DFT results

rhombohedral RuFe3ZrSc (R3m, no. 160) was studied in DFT (PBEsol), where its bulk modulus K equals 167 GPa.
Within r2SCAN+rVV10, orthorhombic BeSi2O5 (Aem2, no. 39) is found to have a bulk modulus K of 72 GPa.
Within r2SCAN meta-GGA, D03 Co3Fe is found to have a bulk modulus K of 204 GPa.
Within r2SCAN meta-GGA, tetragonal Ni2CrV (I-4m2, no. 119) is found to have a bulk modulus K of 181 GPa.
Within r2SCAN meta-GGA, Cu16Be3Al2 (Fm-3m) is found to have a bulk modulus K of 152 GPa.
Ruddlesden–Popper Ti2Sr3O7 was studied in r2SCAN meta-GGA, where its bulk modulus K equals 154 GPa.
Within r2SCAN meta-GGA, LiBO2 (P41212) is found to have a bulk modulus K of 166 GPa.
Experimentally, Fe2P (P-62m) has a bulk modulus of 165 GPa (powder). Within r2SCAN meta-GGA, Fe2P (P-62m) is found to have a bulk modulus K of 226 GPa.
cubic AlRuMnTi (F-43m, no. 216) was studied in DFT (PBEsol), where its bulk modulus K equals 194 GPa.
Within r2SCAN+rVV10, ZnCO3·5H2O (P1) is found to have a bulk modulus K of 33 GPa.
orthorhombic NiCs2O3 (Pbcm, no. 57) was studied in r2SCAN meta-GGA, where its bulk modulus K equals 10 GPa.
CaSnGe6Se8 (Immm) was studied in r2SCAN meta-GGA, where its bulk modulus K equals 60 GPa.
Tm3ScV4Ge4 (P4mm) was studied in r2SCAN meta-GGA, where its bulk modulus K equals 93 GPa.
Within r2SCAN meta-GGA, SrCoP (I41md) is found to have a bulk modulus K of 65 GPa.
monoclinic Y2SrTe4 (C2/m, no. 12) was studied in r2SCAN+rVV10, where its bulk modulus K equals 29 GPa.
rhombohedral Ga2ScNiS5 (R3m, no. 160) was studied in r2SCAN+rVV10, where its bulk modulus K equals 47 GPa.
trigonal Al2Mn3V (P-3m1, no. 164) was studied in r2SCAN meta-GGA, where its bulk modulus K equals 113 GPa.
Within r2SCAN+D4, monoclinic Pt2ZrScGeAs (P21/m, no. 11) is found to have a bulk modulus K of 166 GPa.
Within r2SCAN meta-GGA, orthorhombic CoPSe (Pmn21, no. 31) is found to have a bulk modulus K of 143 GPa.
monoclinic MoMnLiO4F (C2/c, no. 15) was studied in r2SCAN meta-GGA, where its bulk modulus K equals 53 GPa.
hexagonal VTiB4 (P6/mmm, no. 191) was studied in r2SCAN meta-GGA, where its bulk modulus K equals 277 GPa.
Zr3Be3Si2B (P-62m) was studied in r2SCAN meta-GGA, where its bulk modulus K equals 152 GPa.
Heusler InFeCo2 (Fm-3m, no. 225) was studied in r2SCAN meta-GGA, where its bulk modulus K equals 164 GPa.
Within r2SCAN+rVV10, rhombohedral MoSi2N4 (R3m, no. 160) is found to have a bulk modulus K of 132 GPa.
cubic GaMn2Ta3N (Fd-3m, no. 227) was studied in r2SCAN meta-GGA, where its bulk modulus K equals 192 GPa.
Li5Nb2O8 (P1) was studied in r2SCAN meta-GGA, where its bulk modulus K equals 65 GPa.
CaMg6V5O12 (Cm) was studied in r2SCAN+U, where its bulk modulus K equals 167 GPa.
Within r2SCAN meta-GGA, FeNi2Ge2 (Cm) is found to have a bulk modulus K of 142 GPa.
Within r2SCAN+rVV10, orthorhombic OsSbSe (Pbca, no. 61) is found to have a bulk modulus K of 156 GPa.
Experimentally, AlPO4 (berlinite, P3121) has a bulk modulus of 36 GPa (single crystal, isothermal, pressure derivative assumed 4, static compression). orthorhombic AlPO4 (Imma, no. 74) was studied in r2SCAN meta-GGA, where its bulk modulus K equals 183 GPa.
Within r2SCAN meta-GGA, tetragonal PdCo3As2 (P4mm, no. 99) is found to have a bulk modulus K of 162 GPa.
rhombohedral Al3CoO6 (R32, no. 155) was studied in r2SCAN meta-GGA, where its bulk modulus K equals 261 GPa.